In4N3Cl3, sheet by PBE -> CBM effective mass 0.13 m_0
cubic hafnia by TPSS -> calculated E_gap 3.88 eV [experimental value: HfO2 (phase not stated): band gap 5.93 eV]
tetragonal Pb2NbZrO6 [P4/mmm, no. 123] by rSCAN (remark: doubtful: it includes the strain energy of another functional's geometry) -> enthalpy of formation -2.46 eV atom⁻¹
hexagonal CaFCl [P63/mmc, no. 194], +1% biaxial strain in the (11-20) plane by PBE -> strain energy per atom 0.598 meV atom⁻¹, average of the two in-plane principal stresses (tension taken as positive) 0.486 GPa
rhombohedral NaAg4Sb2 [R-3m, no. 166] by PBEsol -> enthalpy of formation -0.08 eV atom⁻¹
2H-tin disulfide [P-3m1, no. 164] by HSEsol -> calculated E_gap 1.99 eV [experimental value: band gap 2.1 eV (n-type)]
Ba2HfZrO6 [P4/mmm], -1% uniaxial strain along [110] by HSE06@PBE -> calculated minimum direct band gap 5.320 eV
tetragonal BaTiO3 [P4mm], +0.8% uniaxial strain along [001] by PBE -> CBM effective mass 0.66 m_0 [experimental value: unstrained BaTiO3 (P4mm): electron mass 6.5 m_e]
trigonal Cs4WTeO6 [P3, no. 143], +4.5% shear strain between [1-100] and [11-20] by LDA -> strain energy per atom 1.581 meV atom⁻¹, shearing stress 0.450 GPa
tetragonal Ba4PbSn5O15 [P4/mmm, no. 123] by PBE -> volume per atom 14.4 Å3/atom
hexagonal Tl3Ge [P63/mmc, no. 194] by r²SCAN (remark: doubtful) -> N(E) within ~0.2 eV of E_F 0.539 states/eV per atom
In8SeSTe6 [Cmm2], at 3 GPa by r2SCAN+rVV10 -> volume per atom 27.9 Å3/atom
β-cristobalite silica [Fd-3m, no. 227], -1% biaxial strain in the (110) plane by PET-OMAD-S+D3(BJ) (machine-learned potential) -> volume per atom 16.8 Å3/atom [experimental value: unstrained SiO2 (Fd-3m): volume 15.04 Å³/atom (diffraction)]
hexagonal PF5 (phosphorus pentafluoride) [P63/mmc, no. 194] by PBEsol+D3(BJ) -> CBM effective mass 0.88 m_0
trigonal TaVN2 [P-3m1, no. 164] by LDA -> N(E) within ~0.2 eV of E_F 0.435 states/eV per atom, average Fermi velocity 2.866 10⁵ m/s
rhombohedral ordered K0.5Na0.5F [R-3m, no. 166] by vdW-DF-cx -> calculated minimum direct band gap 6.176 eV
orthorhombic WTa2 [Fmmm, no. 69] by SevenNet-0 (machine-learned potential) -> volume per atom 17.6 Å3/atom
Mg2In3As3 [P4mm] by PET-OMat-S (machine-learned potential) (remark: doubtful: it relaxed to a cell whose proportions differ from the given one's by over 8%) -> C11 58.06 GPa, C12 64.13 GPa, C13 40.61 GPa, C33 62.26 GPa, C44 6.19 GPa
tetragonal SrCa2F6 [I4/mmm, no. 139], +2% biaxial strain in the (001) plane, other dimensions held by r2SCAN+D3(BJ) -> CBM effective mass 0.58 m_0
trigonal Rh3Si2 [P-3m1, no. 164], -2% biaxial strain in the (0001) plane by PBEsol -> volume per atom 13.5 Å3/atom
monoclinic Cu2ZnV3O8 [C2/m, no. 12] by PBE+U -> unit-cell parameter a 10.38 Å, b lattice parameter 5.952 Å, lattice constant c 5.987 Å, interaxial angle β in the conventional cell 123.7 degrees
rocksalt cesium fluoride, +3% biaxial strain in the (001) plane by GW (G0W0@PBE) -> calculated minimum direct band gap 8.422 eV
cubic KNbO3 (potassium niobate) [Pm-3m, no. 221], -1.6% uniaxial strain along [111] by MACE-MPA-0 (machine-learned potential) -> volume per atom 13.3 Å3/atom [experimental value: unstrained KNbO3 (P4mm): volume 12.98 Å³/atom (diffraction)]
cubic Rb2NiF6 (rubidium hexafluoronickelate(IV)) [Fm-3m, no. 225], +2% biaxial strain in the (001) plane by PET-OMat-S+D3(BJ) (machine-learned potential) -> volume per atom 17.1 Å3/atom [experimental value: unstrained Rb2NiF6 (Fm-3m): volume 16.83 Å³/atom (diffraction)]
rhombohedral FeCoO3 [R-3, no. 148] by PBEsol -> net magnetic moment μ 0.69 Bohr magnetons per atom
Ba3SnTi2O9 [P4/mmm], at 15 GPa by WC -> calculated minimum direct band gap 2.040 eV
orthorhombic NbTi3Si2Ge2 [Pmmm, no. 47] by rSCAN -> N(E) within ~0.2 eV of E_F 0.540 states/eV per atom
monoclinic TaVS5 [Pm, no. 6] by PBEsol -> N(E) within ~0.2 eV of E_F 0.492 states/eV per atom
tetragonal Hf2Si2SeS [P4mm, no. 99], +1.5% uniaxial strain along [001] by MACE-MPA-0 (machine-learned potential) -> strain energy per atom 1.470 meV atom⁻¹, uniaxial normal stress (compression negative) 1.683 GPa
Ge5Si [Imm2], +1% biaxial strain in the (001) plane, other dimensions held by r2SCAN0 (remark: doubtful: the step to a band edge, which was taken from another method's bands, may not hold here) -> calculated minimum direct band gap 1.851 eV
tetragonal ZnBAlS4 [I-4, no. 82] by LDA -> density 3.087 g cm⁻³, average nearest-neighbour interatomic distance 2.016 Å, unit-cell parameter a 5.243 Å, lattice constant c 9.057 Å, average of the 4 shortest interatomic distances from the B site 1.915 Å
orthorhombic TiVO4 [Pnc2, no. 30], -2% uniaxial strain along [001] by r²SCAN (remark: doubtful: the run may have ended in a false, metastable or unconverged electronic or spin state) -> N(E) within ~0.4 eV of E_F 0.379 states/eV per atom, largest on-site spin moment 1.038 μB, strain energy per atom 8.639 meV atom⁻¹, uniaxial normal stress (compression negative) -3.952 GPa